rhombohedral GaAlSb₂ [R3m], +2.4% biaxial strain in the (0001) plane, other dimensions held by r2SCAN meta-GGA → mean nearest-neighbour (NN) spacing 2.690 Å, minimum first-shell distance around Ga 2.683 Å, distance from gallium to the furthest atom in its first coordination sphere 2.717 Å
monoclinic Sr₂CaPbS₄ [P2/m] by r2SCAN meta-GGA → volume 26.3 Å^3/atom
CsKH2Cl4 [I422] by r²SCAN+SOC (remark: doubtful) → hole conductivity effective mass (directional harmonic mean) 1.441 m_0
rhombohedral Sr₅Mg [R32] by MS-B86bl (remark: doubtful: it includes the strain energy of another functional's geometry) → formation energy per atom 0.08 eV per atom
LaNi4Al [Cmmm] by HSE06 hybrid DFT → N(E) within ~0.2 eV of EF 0.261 states/eV per atom
monoclinic Nb₈Ag₃Pd [C2/m] by r2SCAN meta-GGA → volume 17.4 Å^3/atom
tetragonal TiSi [P4/mmm] by DFT (PBEsol) → formation energy per atom -0.05 eV per atom; vs experiment: TiSi (Pnma): formation enthalpy -145 kJ/mol (direct reaction calorimetry)
cubic HgO₂ [Pa3̄], at 15 GPa by BEEF-vdW → calculated electronic band gap 0.00 eV
monoclinic Tl₃TeBr [C2/m], -3% biaxial strain in the (100) plane by HLE17 → calculated electronic band gap 1.25 eV
trigonal GaAl₅PAs₅ [P3m1], +2.4% biaxial strain in the (0001) plane by DD-r²SCANH → calculated electronic band gap 2.00 eV
orthorhombic La₂Pt₂O₃N [Fmmm] by r2SCAN meta-GGA (remark: without LO-TO splitting) → highest phonon wavenumber at q = 0 (without LO–TO splitting) 763 1/cm
hexagonal Ru₅Pt [P6̄2m] by BEEF-vdW → ρ × λ parallel to the c axis 5.914 10⁻¹⁶ Ω m²
tetragonal HgGaS₂ [I4/mcm] by mBEEF → N(E) within ~0.2 eV of EF 0.310 states/eV per atom
cubic SnHfO₃ by HSE06 hybrid DFT (remark: doubtful: it includes the strain energy of another functional's geometry) → ΔE (vs. R3m phase) 168.0 meV/atom
trigonal Ga₃AlN₄ [P3m1], +1.2% biaxial strain in the (0001) plane by GFN1-xTB (tight binding) → E_strain 2.398 meV/atom, direction-averaged in-plane stress σip (positive for tension) 2.423 GPa
AuCd2AlSe4 [I-42m] by r²SCAN+D3(BJ) → formation energy per atom -0.64 eV per atom
monoclinic NiPtGeO₆ [Cm] by DFT (PBEsol) (remark: doubtful: it includes the strain energy of another functional's geometry) → formation energy per atom -0.94 eV per atom
orthorhombic TaAu [Cmme] by HSE06 hybrid DFT → bulk modulus B 183 GPa
ZrTiZnIn [P4mm] by PET-OMat-S (machine-learned potential) (remark: without LO-TO splitting) → highest phonon wavenumber at q = 0 (without LO–TO splitting) 214 1/cm
rhombohedral NaNO₃ [R32] by DFT (PBEsol) → minimum optical phonon frequency ω_min at the Γ point (imaginary modes negative) 39.31 1/cm
beta-cristobalite SiO₂ [I4̄2d], +3% uniaxial strain along [100], other dimensions held by RS-DDH → calculated electronic band gap 10.05 eV; vs experiment: unstrained SiO2 (amorphous): band gap 8.9 eV (approximate)
orthorhombic Pb₃ZnSe₄ [Amm2] by DFT (PBEsol) → calculated minimum direct band gap 0.180 eV
tetragonal Mg₄CuGa [I422] by MS-B86bl → N(E) within ~0.2 eV of EF 0.386 states/eV per atom
tetragonal BaCaIr₂N₂ [P4̄m2] by r²SCAN+SOC → formation energy per atom -0.70 eV per atom
NiAg4Cu2 [I4/mmm] by SevenNet-0 (machine-learned potential) → volume 16.5 Å^3/atom
Ga4AlN2As3 [R3m] by DFT (PBEsol) → N(E) within ~0.2 eV of EF 0.067 states/eV per atom
trigonal LaPbSbO₆ [P312], -1% biaxial strain in the (11-20) plane by DFT (PBEsol) → total (electronic + ionic) dielectric constant 15.9
FrAgCu2Te2 [C2/m] by r²SCAN+D3(BJ)-ATM → total (electronic + ionic) dielectric constant 7.4
MgScIrGe [F-43m] by PBEsol on HSE06 bands+SOC → μn (directional avg., T = 300 K) 326.9 cm2/V·s, hole mobility at room temperature averaged over x, y and z 92.09 cm2/V·s
tetragonal HfZr₅Rh₄Cu₂ [I4mm] by vdW-DF-cx (remark: doubtful: it includes the strain energy of another functional's geometry) → formation energy per atom -0.57 eV per atom
orthorhombic ZrPtGeSi [Pmn2₁] by r²SCAN+SOC → volume 17.2 Å^3/atom
trigonal Cu₂HfP₂ [P3̄m1] by DFT-LDA → volume 14.5 Å^3/atom